Simulation summary

r2SCAN gives monoclinic CrN7Ti3Zr3 (Cm) a N(E) within ~0.4 eV of E_F of 0.374 states/eV per atom, a spin polarization near the Fermi level of -2.99 % and a maximum local spin moment of 2.896 Bohr magnetons.
PW91 predicts that orthorhombic YAlO3 (yttrium orthoaluminate) (Imma) has a hole effective mass (harmonic mean over directions) of 1.014 m_e.
PBEsol gives trigonal Al2GaN4Sc (P3m1) (-0.5% equibiaxial strain in (0001)) a strain perpendicular to the (0001) plane of 0.367 %.
GW (G₀W₀@PBE) gives anatase hafnium oxide (I4_1/amd) a calculated band gap E_g of 6.3 eV. As measured, HfO2 (phase not stated) has a band gap of 5.6 eV (approximate, gate dielectric).
PBE+D3(BJ) predicts that orthorhombic Bi2ClIO2 (Pmn2_1) (remark: doubtful) has a hole effective mass (harmonic mean over directions) of 1.868 m_e.
optB86b-vdW+U predicts that a 2D sheet of VOBr (vanadium(III) oxybromide) (biaxially strained in plane by +1%) (remark: doubtful: the run may have ended in a false, metastable or unconverged electronic or spin state) has an electron work function of 5.8 eV.
PBEsol predicts that V2O5 (Pbam) (at 10 GPa) has an average volume per atom of 10 Å^3/atom. In experiments on V2O5 (Pmmn) at ambient pressure, the volume is 12.80 Å³/atom (292 K, diffraction).
LDA predicts that MgZnSe2 (P4/mmm) (+2.25% shear strain between [110] and [001]) has a mean magnitude of the group velocity on the Fermi surface of 3.395 10⁵ m/s.
PBE predicts that Au2CuGe3 (P-3m1) has an average volume per atom of 19 Å^3/atom.
RPBE predicts that rhombohedral GaInO3 (R32) (-1.2% equibiaxial strain in (0001)) has a total energy per atom referenced to zero strain of 3.632 meV atom⁻¹ and an average of the two in-plane principal stresses (tension taken as positive) of -4.020 GPa.
PW91 gives rhombohedral NiRu (R-3m) a N(E) within ~0.2 eV of E_F of 1.279 states/eV per atom and a mean magnitude of the group velocity on the Fermi surface of 3.804 10⁵ m/s.
PBE predicts that MnCoSb (F-43m) has a formation energy of -0.1 eV/atom.
PBE+D3(BJ) gives monoclinic S4TaW (Cm) an average nearest-neighbor distance at the 6-coordinate Ta site of 2.450 Å.
MACE-MPA-0 (machine-learned potential) predicts that BaAl2TiO6 (P4/mmm) has a Voigt–Reuss–Hill shear modulus of 81.11 GPa, a Hill Young's modulus E_H of 210.1 GPa, an elastic modulus C11 of 279.5 GPa, an elastic modulus C12 of 154.0 GPa, an elastic modulus C13 of 96.05 GPa and an elastic modulus C33 of 292.3 GPa.
PBE gives B2 MgAg (Pm-3m) (+3% biaxial strain in the (001) plane) (remark: without LO-TO splitting) a highest-frequency Γ mode without LO–TO splitting of 185 cm-1.
Stillinger-Weber (force field) gives CdHgSTe (R3m) an elastic modulus C44 of 19.69 GPa, an isotropic Poisson ratio (VRH) of 0.322, a speed of sound (longitudinal, polycrystalline) of 3.417 km/s, a v_t (polycrystal) of 1.752 km/s and a θ_D from elastic constants of 190.0 K.
PBE+U gives monoclinic CrMn6O12Sb (C2/m) a lattice parameter a of 10.36 Å, a unit-cell parameter b of 7.924 Å, a cell length c of 7.230 Å and a conventional unit-cell parameter β of 133.0 degrees.
r2SCAN gives NaSb (Fm-3m) an average volume per atom of 30 Å^3/atom. As measured, NaSb (P21/c) has a volume of 29.80 Å³/atom (diffraction).
PBE predicts that tetragonal SrSnO3 (strontium stannate) (I4/mcm) (lattice fixed to that of SrTiO3) has a static dielectric constant ε_0 of 16. When unstrained SrSnO3 (perovskite, Pnma) is measured, the static permittivity is 18 (ceramic, 293 K, at 1 MHz).
PBE predicts that a sheet of GeS (+1.5% uniaxial strain along a shortest lattice vector, other dimensions held) (remark: without LO-TO splitting) has a highest-frequency Γ mode without LO–TO splitting of 334 cm-1.
LDA predicts that trigonal ordered W0.5Mo0.5N (P-3m1) has a formation energy of -0.9 eV/atom.
PBEsol gives trigonal Bi2O3 (bismuth oxide) (P-3m1) a calculated band gap E_g of 1.0 eV. When Bi2O3 (P21/c) is measured, the band gap is 2.8 eV (approximate).
PBEsol predicts that SiO2 (C2) has a shortest O nearest-neighbour distance of 1.611 Å and a maximum first-shell O–neighbour separation r_max of 1.643 Å.
PBEsol predicts that α′-Ag3In (Pm-3m) (at 15 GPa) has a lattice parameter a of 3.994 Å, a volumetric mass density of 11.43 g/cm^3, an average nearest-neighbor distance of 2.824 Å, a shortest Ag nearest-neighbour distance of 2.824 Å, a maximum first-shell Ag–neighbour separation r_max of 2.824 Å and a change in cell volume of -10.19 %. When Ag3In (Pm-3m) at ambient pressure is measured, a = 4.144 Å (diffraction).